When CsRb3AuI2Cl in Pm is calculated with r2SCAN meta-GGA, the average volume per atom is 46.4 Å3/atom.
When ordered CuS$_{0.5}$Te$_{0.5}$ in P-4m2, No. 115 (+2.4% biaxial strain in the (100) plane) is calculated with MACE-MPA-0 (machine-learned potential), the average volume per atom is 21.6 Å3/atom.
We ran r2SCAN meta-GGA on LiInS2 in R-3m and found that its average volume per atom is 18.7 Å3/atom. In the lab, LiInS2 (Pna21) shows a volume of 22.43 Å³/atom (diffraction).
When PbSbO$_{2}$Br in P2$_{1}$/m, No. 11 is calculated with r²SCAN+rVV10, the average volume per atom is 22.2 Å3/atom.
When Ba$_{2}$Ag$_{2}$SeTeF$_{2}$ in P4mm, No. 99 (+1.5% biaxial strain in the (100) plane) is calculated with r²SCAN+D3(BJ)-ATM, the average volume per atom is 23.9 Å3/atom.
When RuPdO$_{2}$ in R-3m, No. 166 is calculated with HISS+SOC, the average volume per atom is 11.7 Å3/atom.
We ran LAK on Si2Ge3C in Imm2 (at 20 GPa) and found that its average volume per atom is 16.0 Å3/atom.
We ran HISS on CrMo3Ru2 in R-3m (+2.4% biaxial strain in the (11-20) plane) and found that its average volume per atom is 14.6 Å3/atom.
When YCuOSe in P4/nmm, No. 129 (at 10 GPa) is calculated with r2SCAN meta-GGA, the average volume per atom is 14.9 Å3/atom.
We ran PET-MAD-S 1.6 (machine-learned potential) on Cd3STe2 in Imm2 and found that its average volume per atom is 31.6 Å3/atom.
When TiNbAl$_{2}$ in P4/mmm, No. 123 is calculated with MS1, the average volume per atom is 16.4 Å3/atom.
We ran PET-OMAD-S (machine-learned potential) on CdGaPSe in R3m and found that its average volume per atom is 23.7 Å3/atom.
When CuCNS in P63mc is calculated with DFT (PBEsol), the average volume per atom is 16.6 Å3/atom. Measurements on CuCNS (Pbca) find a volume of 16.53 Å³/atom (diffraction).
We ran r2SCAN meta-GGA on Mg4ZnO5 in I4/mmm (+2.4% biaxial strain in the (001) plane) and found that its average volume per atom is 9.6 Å3/atom.
When NaMnO$_{2}$ (sodium manganese dioxide) in P2/c, No. 13 is calculated with DFT (PBEsol), the average volume per atom is 10.6 Å3/atom. Measurements on NaMnO2 (C2/m) find a volume of 10.70 Å³/atom (diffraction).
We ran DFT (PBEsol) on LiNi2Si in Fm-3m and found that its average volume per atom is 10.3 Å3/atom.
When AgCuZnSiTeSe$_{3}$ in P1, No. 1 is calculated with r²SCAN+D4, the average volume per atom is 23.6 Å3/atom.
When Ag$_{2}$ZnCl$_{4}$ in I-42m, No. 121 is calculated with r2SCAN meta-GGA, the average volume per atom is 27.6 Å3/atom.
We ran PBEsol+D3(BJ) on ordered ZnS$_{0.2}$Te$_{0.8}$ in I-4, No. 82 and found that its average volume per atom is 24.9 Å3/atom.
We ran MACE-MPA-0 (machine-learned potential) on Ni$_{2}$InSn in Cmcm, No. 63 and found that its average volume per atom is 15.9 Å3/atom.
We ran DFT (PBEsol) on GaAlNP in P3m1, No. 156 (-2.25% uniaxial strain along [11-20]) and found that its average volume per atom is 15.0 Å3/atom.
We ran MS0 on Ru$_{3}$Sn$_{2}$Si in Cmmm, No. 65 and found that its average volume per atom is 15.0 Å3/atom.
When BaAgBiS3 in P21/m is calculated with HISS, the average volume per atom is 26.2 Å3/atom.
We ran BEEF-vdW on Cu$_{2}$MgSiO$_{4}$ in C2/m, No. 12 and found that its average volume per atom is 10.6 Å3/atom.